Within r2SCAN+rVV10, K4I3Br (space group Pm-3m, #221) is found to have a volume of 41.2 Å³ per atom.
EuCu2Al2 (space group I4/mmm, #139) was studied in r2SCAN, where its volume equals 18.1 Å³ per atom.
Rb2Pb2O3 (space group R32, #155) was studied in r2SCAN+rVV10, where its volume equals 23.8 Å³ per atom.
Within r2SCAN+U, ZnNi2O3 (space group P-3m1) is found to have a volume of 9.3 Å³ per atom.
In the lab, Ni2CuSn (Fm-3m) shows a volume of 13.05 Å³/atom (diffraction). Ni2CuSn (space group Fm-3m, #225) was studied in PBE, where its volume equals 13.4 Å³ per atom.
Experimentally, NaAlSi (P4/nmm) has a volume of 21.03 Å³/atom (diffraction). NaAlSi (space group P4/nmm, #129) was studied in r2SCANh, where its volume equals 20.6 Å³ per atom.
VAu (space group P4/mmm, #123) was studied in PBE, where its volume equals 16.0 Å³ per atom.
Within r2SCAN+rVV10, alpha-GaGeTe is found to have a volume of 27.7 Å³ per atom.